Computed values

ZrCoNi2Al4 (space group P4/mmm, #123) was studied in LDA, where its mean density of states in a window of roughly ±0.2 eV centred on EF equals 0.544 states/eV per atom. Fe3Ga (space group Pm-3n, #223) was studied in r²SCAN, where its mean density of states in a window of roughly ±0.2 eV centred on EF equals 0.506 states/eV per atom, its degree of spin polarisation around EF equals -22.31 % and its largest local spin magnetic moment μ_spin equals 2.639 Bohr magnetons. Experimentally, Fe3Ga (Fm-3m) has an ordered moment of 2.5 μB (for Fe). Mn3Ag4In (space group I4/mmm, #139) (on the lattice of Mn3Pd4In) was studied in r²SCAN, where its mean density of states in a window of roughly ±0.2 eV centred on EF equals 0.387 states/eV per atom, its degree of spin polarisation around EF equals -26.76 % and its largest local spin magnetic moment μ_spin equals 3.982 Bohr magnetons. Within MGGAC, Ti2TaC (space group P6_3/mmc, #194) (at 20 GPa) is found to have a mean density of states in a window of roughly ±0.2 eV centred on EF of 0.738 states/eV per atom. titanium monosilicide (space group P4/mmm, #123) was studied in r²SCAN, where its mean density of states in a window of roughly ±0.2 eV centred on EF equals 0.536 states/eV per atom. YbMn2Pb2 (space group I4/mmm) was studied in PBEsol+SOC (remark: not the ground state; 4f moments left out), where its mean density of states in a window of roughly ±0.2 eV centred on EF equals 0.817 states/eV per atom, its largest local spin magnetic moment μ_spin equals 2.793 Bohr magnetons and its maximum absolute site-resolved orbital moment m_orb equals 0.027 Bohr magnetons. Within rev-vdW-DF2, LaPtInO6 (space group P312, #149) is found to have a mean density of states in a window of roughly ±0.2 eV centred on EF of 0.821 states/eV per atom. Within r²SCAN, ScPd2Ga4 (space group R-3m) (+2% uniaxial strain along [11-20]) is found to have a mean density of states in a window of roughly ±0.2 eV centred on EF of 0.316 states/eV per atom, a strain energy of 2.266 meV atom⁻¹ and a uniaxial stress (+ tensile, − compressive) of 2.190 GPa. TaNbMn2Ni4 (space group P4/mmm, #123) (-1% uniaxial strain along [001]) was studied in r²SCAN, where its mean density of states in a window of roughly ±0.2 eV centred on EF equals 0.677 states/eV per atom, its degree of spin polarisation around EF equals -52.65 %, its largest local spin magnetic moment μ_spin equals 3.077 Bohr magnetons, its strain energy equals 0.842 meV atom⁻¹ and its uniaxial stress (+ tensile, − compressive) equals -1.932 GPa. Fe4SnC2Se (space group P-6m2, #187) was studied in WC, where its mean density of states in a window of roughly ±0.2 eV centred on EF equals 0.800 states/eV per atom, its degree of spin polarisation around EF equals -37.53 % and its largest local spin magnetic moment μ_spin equals 1.867 Bohr magnetons. Nb2GeSe2 (space group R-3m) (-2.4% uniaxial strain along [1-100]) was studied in LDA (remark: doubtful: the average over energy may be far from the value at the Fermi level itself, and can even change the other way), where its mean density of states in a window of roughly ±0.2 eV centred on EF equals 0.560 states/eV per atom. TiAl2 (space group Cmmm) (+4.5% shear strain between [001] and [010]) was studied in GGA-PBEsol, where its mean density of states in a window of roughly ±0.2 eV centred on EF equals 0.452 states/eV per atom, its strain energy equals 10.23 meV atom⁻¹ and its σ_shear equals 4.703 GPa.